Calculated properties

Task: estimate the r2SCAN-L result for CdNiMg₂ (Fm-3m, no. 225).
Answer: volume 16.9 Å³ per atom

Q: What does r2SCAN+D3(BJ) give for Re₂WS₂Se₄ (Cm, no. 8)?
A: The volume is 19.7 Å³ per atom.

Task: estimate the r2SCAN result for Ni₄VHfSi₄ (Cmmm, no. 65) (remark: doubtful: a missing or small moment may come from starting with too little spin, or none).
Answer: volume 12.8 Å³ per atom

Q: What does rev-vdW-DF2 give for ordered Ge₀.₈₇₅Si₀.₁₂₅C (R3m, no. 160)?
A: The volume is 12.5 Å³ per atom.

Q: What does SG4 give for K2BaIrO5 (Immm)?
A: The volume is 15.7 Å³ per atom.

Q: What does SOGGA11 give for SnCdPb₂Se₂S₂ (Pm, no. 6) (+1.6% isotropic strain within the (100) plane)?
A: The volume is 25.3 Å³ per atom.

Q: What does r2SCAN give for ScCrIr6 (P4/mmm)?
A: The volume is 14.3 Å³ per atom.

Task: estimate the r2SCAN+D3(BJ) result for SnHf₄S₃Se₇ (P3m1, no. 156).
Answer: volume 24.4 Å³ per atom

Task: estimate the r2SCAN result for GaNiPtRh (F-43m, no. 216) (+0.75% isotropic strain within the (110) plane).
Answer: volume 13.5 Å³ per atom

Q: What does PET-OMat-S (machine-learned potential) give for Nb₂FeLaO₇Br (P4/mmm, no. 123)?
A: The volume is 15.7 Å³ per atom.

Q: What does r2SCAN give for Cu₂SrO₂ (I4₁/amd, no. 141) (-1% isotropic strain within the (100) plane)?
A: The volume is 14.5 Å³ per atom.

Task: estimate the SG4 result for Li₃SeH (Pm-3m, no. 221) (-0.5% isotropic strain within the (111) plane).
Answer: volume 11.7 Å³ per atom

Q: What does r2SCAN give for Cd₂Au₃PdCa₂ (P3m1, no. 156)?
A: The volume is 21.6 Å³ per atom.

Task: estimate the GFN1-xTB (tight binding) result for SbAl7P2As6 (Pm).
Answer: volume 21.3 Å³ per atom

Task: estimate the rVV10 result for C₄H₄GaI₃N₂ (P-1, no. 2) (+0.8% isotropic strain within the (001) plane).
Answer: volume 19.3 Å³ per atom
When unstrained C4H4GaI3N2 (P-1) is measured, the volume is 19.56 Å³/atom (123 K, diffraction).

Q: What does HSE06 give for ordered Ta₀.₆₂₅Nb₀.₃₇₅ (Im-3m, no. 229)?
A: The volume is 18.0 Å³ per atom.

Q: What does PBEsol give for AlZn₃Sr₂ (P-6m2, no. 187) (-1% isotropic strain within the (11-20) plane)?
A: The volume is 24.3 Å³ per atom.

Task: estimate the r2SCAN+rVV10 result for PtNbS₂Se₂ (R3m, no. 160) (at 3 gigapascals).
Answer: volume 19.1 Å³ per atom

Task: estimate the PBEsol result for MnSc₃Mg₂S₈ (R-3m, no. 166) (at 3 gigapascals).
Answer: volume 19.8 Å³ per atom

Task: estimate the r2SCAN result for HfNi3Si4 (Pm).
Answer: volume 13.6 Å³ per atom

Q: What does PET-OMat-S (machine-learned potential) give for Sc₂Ca₆O (Fm-3m, no. 225)?
A: The volume is 30.9 Å³ per atom.

Q: What does r2SCAN give for Zr₂SiC (P6₃/mmc, no. 194)?
A: The volume is 16.2 Å³ per atom.

Q: What does PBEsol give for PdCo₄ (I4/mmm, no. 139) (+0.75% isotropic strain within the (100) plane)?
A: The volume is 11.5 Å³ per atom.

Q: What does HSE06 give for Hf₂Se (P6₃/mmc, no. 194)?
A: The volume is 20.9 Å³ per atom.

Q: What does rev-vdW-DF2 give for Sb₃Ga₃N₅As (P3m1, no. 156) (at 3 gigapascals)?
A: The volume is 16.4 Å³ per atom.

Task: estimate the HSE06 result for Al₈GaInAs₄P₆ (Pm, no. 6) (-1.5% isotropic strain within the (001) plane).
Answer: volume 21.4 Å³ per atom

Task: estimate the PBEsol result for SrPtCuZn (R3m).
Answer: volume 20.9 Å³ per atom

Task: estimate the mBEEF result for PdPtFe₆ (Fm-3m, no. 225).
Answer: volume 12.8 Å³ per atom

Q: What does PBEsol give for In₄NP₂As (I-42m, no. 121)?
A: The volume is 23.1 Å³ per atom.

Q: What does r2SCAN give for Ge₄SSe₂Te (P2/m, no. 10) (at 1.5 gigapascals)?
A: The volume is 22.1 Å³ per atom.

Q: What does r2SCAN give for AlAgS₂ (P3m1, no. 156)?
A: The volume is 18.3 Å³ per atom.
Experimentally, it has a volume of 18.14 Å³/atom (diffraction).

Q: What does PBEsol give for In₄Pd₄Co₄Zr₃Hf (P-43m, no. 215)?
A: The volume is 16.2 Å³ per atom.